Simulation summary

Compound, Symmetry, Case, lab value, Functional, Remark, Calculated direct band gap [eV]
trigonal HgZn3S3Se, "P3m1, #156", under uniaxial strain of +1% in the [1-100] direction, -, optB88-vdW, -, 0.976
orthorhombic KAgH2O2, "Amm2, #38", at 6 gigapascals, -, DFT-PBE, doubtful: the gap is so narrow that the bands may be crossed or inverted, 0.628
trigonal Ga4SeS3, "P3m1, #156", -, -, PBE0@PBE, -, 2.944
SnO, -, "2D form, +1% uniaxial strain along the shortest lattice vector", -, DFT-PBEsol, -, 3.221
monoclinic InGaCl2Br2, "C2/m, #12", -, -, HSE06@PBE, -, 2.774
Zn7S5Se2, I-4m2, -, -, PBEsol+D3, -, 1.999
hexagonal ZnO, "P6_3/mmc, #194", -, ZnO (P63mc): band gap = 3.4 eV, DFT (LDA), -, 0.640
orthorhombic CdZnTe2, "Pmc2_1, #26", -, -, HSE06@PBE, -, 1.525
trigonal MgZn2O3, "P3m1, #156", -, "MgZn2O3 (alloy, P63mc): band gap = 3.99 eV (film, optical transmission)", DFT-PBEsol, -, 1.223
rhombohedral Pb2SnMg2S5, "R3m, #160", -, -, DFT (LDA), -, 0.673
BaHfS3, Pm-3m, -, -, GW (G0W0@PBE), -, 1.791
layered perovskite Li2SrTa2O7, "I4/mmm, #139", -, "Li2SrTa2O7 (Cmcm): optical gap = 3.9 eV (roughly, at an unstated temperature, by diffuse reflectance, on a powder)", HSE06@PBE, -, 4.459
tetragonal Pb2AlTaO6, "P4/mmm, #123", +4.5% [001]/[110] shear strain, -, PBE0@PBE, -, 3.497
trigonal Pb2SSe, "P3m1, #156", -, "PbS0.5Se0.5 (alloy, Fm-3m): band gap = 0.33 eV (300 K)", MS2, -, 1.414
β-GaSe, "P6_3/mmc, #194", -, "smallest direct gap = 1.97 eV (powder, diffuse reflectance)", r²SCAN+D3(BJ), -, 1.483
monoclinic Li4YTaO6, "C2, #5", -, -, DFT (LDA), -, 3.936
Ba2ZrTiO6, P4/mmm, at 8 GPa, -, r²SCANh, -, 3.755
hexagonal InAlN2, "P-6m2, #187", -, "Al0.5In0.5N (alloy, wurtzite, P63mc): optical gap = 2.56 eV (film, sputtered on sapphire, degenerate n-type 10^20-10^21 cm-3, Burstein-Moss shifted)", HSE06@PBE, -, 2.381
orthorhombic AgCuS, "Pnma, #62", under uniaxial strain of +1.5% in the [010] direction, "unstrained AgCuS (room-temperature orthorhombic (beta), Cmc21): band gap = 0.9 eV (optical diffuse reflectance)", DFT-PBE, -, 0.696
Ga2TeSe, P-6m2, at 3 GPa, "GaTe0.5Se0.5 (alloy, monoclinic, C2/m): band gap = 1.8 eV (nanostructure, photoluminescence)", HSE06@PBE, -, 0.801
FeS2, Pnnm, on the lattice of FeSe2, -, DFT (r2SCAN), -, 1.283
monoclinic Ge3TiO8, "P2/m, #10", -, -, DFT-PBEsol, -, 1.303
rhombohedral SnGeSe2, "R-3m, #166", "(0001) biaxial strain, ε_∥ = +2.4%, ε_⊥ = 0", -, DFT (LDA), -, 0.380
TiSiO4, P2, -, -, hybrid DFT (HSE06), -, 5.783